Simulation summary

compound; space group; case; method; remark; result; measured
B2 ZnAu; -; -; GGA-PBEsol; -; "N(E) within ~0.2 eV of EF 0.231 states/eV per atom; avg. Fermi velocity vF 14.85 10⁵ m/s; arithmetic mean of the Voigt and Reuss shear moduli 23.51 GPa; Young's modulus (Voigt–Reuss–Hill average) 66.94 GPa; C11 151.5 GPa; C12 142.8 GPa"; C11 = 147.4 GPa (single crystal, experiment), C12 = 126.3 GPa (single crystal, ultrasonic pulse echo)
tungsten(VI) sulfide; P6/mmm; -; revPBE; doubtful: it includes the strain energy of another functional's geometry; E_f -0.03 eV/atom; -
SnGe; Imm2; -; GGA-PBEsol; -; N(E) within ~0.2 eV of EF 0.090 states/eV per atom; -
RuCuAl2; Cmmm; -; SevenNet-l3i5 (machine-learned potential); -; E_f -0.29 eV/atom; -
Mn₄SeTe₃; P6̄m2; -; GGA-PBEsol; not the ground state; total magnetic moment per atom 1.82 μB per atom; -
alpha-elemental tin; Fd3̄m; -; r²SCAN; without LO-TO splitting; highest optical phonon frequency at Γ 190 cm^-1; Sn (diamond cubic (alpha-Sn), Fd-3m): highest zone-centre phonon = 198 cm⁻¹ (film, 300 K, Raman spectroscopy)
Hf2NbVO8; Cmm2; -; GGA-PBEsol; -; average volume per atom 11.6 Å³ per atom; -
AlAgRuNb; F4̄3m; -; r²SCAN+rVV10; -; "N(E) within ~0.2 eV of EF 0.955 states/eV per atom; avg. Fermi velocity vF 2.575 10⁵ m/s"; -
Hg₄SeTe₃; R3m; -; GGA-PBE; doubtful; "C44 11.03 GPa; Voigt-Reuss-Hill Poisson ratio ν_VRH 0.350; polycrystalline longitudinal elastic wave velocity vl 2.630 km/s; transverse sound velocity vt of the polycrystalline aggregate 1.262 km/s; Debye temperature (elastic) 128.8 K"; -
Ga₃PAs₂; Imm2; uniaxially strained by -2.25% along [001]; PET-OMAD-S (machine-learned potential); -; average volume per atom 21.6 Å³ per atom; -
SnTiBa₂O₆; Fm3̄m; under biaxial strain of +0.75% in the (110) plane; GGA-PBE; -; average volume per atom 13.9 Å³ per atom; -
CoPt₃SiGe₃; Pm; -; PET-OMat-S (machine-learned potential); without LO-TO splitting; highest optical phonon frequency at Γ 373 cm^-1; -
ZrHf₃S₅Se₃; Pm; uniaxially strained by +1.5% along [100]; LDA; -; "E_strained − E_unstrained 2.039 meV/atom; σ_uniaxial (tensile > 0) 2.007 GPa"; -
aluminum orthotantalate; P4̄2₁m; -; PET-OMat-S (machine-learned potential); -; average volume per atom 11.0 Å³ per atom; AlTaO4 (C2/m): volume = 11.73 Å³/atom (diffraction)
MoReTe4; P-6m2; at 1.5 GPa; LDA; -; "N(E) within ~0.2 eV of EF 0.609 states/eV per atom; maximum local spin moment 0.000 μ_B"; -
hafnium(IV) silicate; I4̄m2; -; GGA-PBEsol; -; "mass per unit volume 6.674 g/cm³; mean distance to the closest neighbouring atom 1.829 Å; lattice parameter a 3.712 Å; lattice parameter c 9.773 Å; mean Si-site bond distance (CN = 6) 1.834 Å"; HfSiO4 (hafnon, zircon type, I41/amd): density = 7 g/cm³